Computed values

[PBE] orthorhombic Ir5CoAl6 in Cmmm, +1% [100] uniaxial strain: total magnetic moment per atom = 0.05 μB/atom
[PW91] ordered MoSe0.5S1.5, two-dimensional crystal: electron effective mass = 0.49 mₑ
[vdW-DF-C09] Sn4SSe3 in Pm: calculated bandgap = 0.52 eV [experimental value: Sn4SSe3 (alloy, Pnma): band gap 0.99 eV (77 K)]
[PET-MAD-S 1.6+D3(BJ) (machine-learned potential)] cubic CsPbBr3 in Pm-3m, at 2 GPa: bulk modulus K = 29 GPa [experimental value: CsPbBr3 (orthorhombic perovskite, Pnma): bulk modulus 17.5 GPa (300 K, high-pressure synchrotron powder XRD)]
[LDA] monoclinic CuAlCl2Br2 in Cm, uniaxial [010] strain of +2%, laterally clamped: electron effective mass = 0.37 mₑ
[LDA] hexagonal ordered Sc0.25Ga0.75N in P-6m2, at a pressure of 3 GPa: V/N = 11.2 Å3/atom
[PBE] rhombohedral LuGaAl2O6 in R3, under biaxial strain of +1.2% in the (10-10) plane: V/N = 10.4 Å3/atom
[r2SCAN] monoclinic ordered NbAs0.25P0.75 in C2, shear strain of +3% between the [001] and [010] directions (remark: doubtful): near-Fermi-level density of states (DOS, window half-width ≈ 0.2 eV) = 0.098 states/eV per atom
[rev-vdW-DF2] hexagonal Ga2InBN4 in P-6m2: V/N = 15.5 Å3/atom
[PBE] Cr7MoN8 in Cm, -0.75% biaxial strain in the (001) plane (remark: doubtful): V/N = 8.4 Å3/atom
[PBEsol] rhombohedral InGa2AlO6 in R3, under biaxial strain of -2.4% in the (0001) plane: lowest zone-centre optic mode frequency (negative when imaginary) = 152.4 cm^-1, mean electronic dielectric constant ε_∞ = 4.144, zero-frequency electronic refractive index (directional average) = 2.036, linear birefringence (e-ray index minus o-ray index) = 0.002
[RPBE] L10 FeNi in P4/mmm: near-Fermi-level density of states (DOS, window half-width ≈ 0.2 eV) = 0.608 states/eV per atom, Fermi-surface average of v_F = 4.785 10⁵ m/s, spin polarization around the Fermi energy = -34.85 %, largest on-site spin moment = 2.594 Bohr magnetons [experimental value: Fe0.5Ni0.5 (alloy, Fm-3m): ordered moment 2.54 μB (single crystal, for Fe, 300 K, disordered, neutron scattering)]
[PBE+D3(BJ)] ZnSnS3 in R-3, on the lattice of CdSnS3: calculated bandgap = 0.60 eV
[LDA] cubic manganese gallate in Fd-3m: largest on-site spin moment = 4.114 Bohr magnetons [experimental value: ordered moment 3.6 μB (spinel, for Mn, Mn2+ on tetrahedral A sites, neutron diffraction)]
[PBEsol] monoclinic ordered Ta1.5Nb0.5O5 in Pm, under biaxial strain of -1.2% in the (001) plane: electron effective mass = 0.57 mₑ
[PBEsol] orthorhombic FeNiB2 in Pmc21, +0.8% [010] uniaxial strain (remark: doubtful): near-Fermi-level density of states (DOS, window half-width ≈ 0.2 eV) = 0.229 states/eV per atom